Computed values

crystal; symmetry; case; theory; remark; V/N [Å^3/atom]; expt.
TeSe; P1; -; r2SCAN; doubtful: it relaxed to a cell whose proportions differ from the given one's by over 8%; 32.1; -
ZrNbGe2; P-6m2; at 5 GPa; PBEsol; -; 18.1; -
Sc2FeGaC; P4/mmm; -; r²SCAN+rVV10; -; 14.8; -
LaP2; Fm-3m; -; MACE-MPA-0 (machine-learned potential); -; 25.6; LaP2 (Cc): volume = 22.77 Å³/atom (diffraction)
InGa5B2P8; R3m; -0.8% uniaxial strain along [0001]; PBEsol; -; 18.4; -
FePt2Ge; Fm-3m; -; LDA; -; 14.0; -
Hf2VPb; P4/mmm; -; revTPSS; -; 19.7; -
NiSiP2; P-4m2; P-4m2 order; PBEsol; -; 16.5; -
InAlBSb3; Cc; -; PBEsol; -; 26.5; -
Ni4In3Sn2Sb; P3m1; -1.2% biaxial strain in the (0001) plane; r2SCAN; -; 18.4; -
HfSiGe2O8; P-1; P-1 order with 67% unlike pairs; HSE06; -; 9.6; -
Mg2GaO4; I4/mmm; -; r2SCAN; -; 10.7; -
MnFe4Al3; P4/mmm; +2% uniaxial strain along [001]; PBEsol; -; 11.3; -
CuAsTe3; Cmc21; -; vdW-DF3-opt2; -; 28.3; -
ordered Sn0.5Ge0.5Se; P4/mmm; -; SCAN; -; 24.7; -
Rh3NiCu2; P4mm; -; r2SCAN; -; 12.6; -
Fe3Ni5; R-3m; at 7.5 GPa; r2SCAN; -; 10.6; -
Ga4Al2PSb5; R3; -; PBEsol; -; 27.2; -
TaWB; P4/mbm; -; HISS; -; 12.8; -
NiAuAg4; P4/mmm; -; PET-OMat-S (machine-learned potential); -; 19.6; -
NiGeO2; P4/nmm; -; rev-vdW-DF2; -; 12.7; -
InGaCuO4; R3m; -; r²SCAN+D3(BJ); -; 11.4; -
Pb2TiO4; I4/mmm; at 12 GPa; HSE06; -; 13.0; -
Bi3Se4; R-3m; -; LDA; -; 27.6; volume = 29.67 Å³/atom (diffraction)